Simulation summary

In experiments on Ta3S2 (Aem2), the volume is 18.05 Å³/atom (diffraction). Within r2SCAN+rVV10, Ta3S2 in Aem2 is found to have a volume of 18.1 Å3/atom.

Er<sub>2</sub>SiI<sub>2</sub> in R-3m, rhombohedral was studied in HSE06+D3, where its volume equals 29.8 Å3/atom.

FeGa<sub>2</sub>Se<sub>4</sub> in I-4, tetragonal was studied in DFT-r2SCAN, where its volume equals 24.4 Å3/atom.

Within DFT-r2SCAN, Ti8C3N2 in C2/m is found to have a volume of 12.0 Å3/atom.